Computed values

Crystal	Symmetry	Case	Theory	Computed electronic band gap [eV]	measured
rhombohedral Pb4CdSTe4	R-3m, #166	+1% uniaxial strain along [1-100]	r2SCAN+rVV10	0.7	-
tetragonal SrAl2Te4	I422, #97	-0.75% biaxial strain in the (001) plane	GGA-PBEsol	1.3	-
tetragonal Sc2InN3	I4/mmm, #139	+0.75% biaxial strain in the (001) plane	evGW0@PBEsol	1.8	-
H2CdO2	Cm	-	GW (G0W0@PBEsol)	3.3	H2CdO2 (P-3m1): band gap = 4.45 eV (nanostructure, 40 nm, optical absorption)
hexagonal Ti4GeC2Sb	P-6m2, #187	-	HSE	0.0	-
Al3P2As	I-4m2	+1.5% biaxial strain in the (001) plane, other dimensions held	HSE	2.2	-
monoclinic tellurium disulfide	C2, #5	+3.6% biaxial strain in the (100) plane	r2SCAN+D3(BJ)	1.0	-
Sn3GeO4	I4mm	-	HSE	0.6	-
Zn5S4Te	P3m1	-	HSE12s	1.2	-
monoclinic CaOBr	C2/m, #12	-	DD-r2SCANH	6.3	-
monoclinic Tl2CdSnTe3Se	Cm, #8	-	WC	0.0	-
monoclinic ScInSe3	P21/m, #11	-	optB88-vdW	0.9	-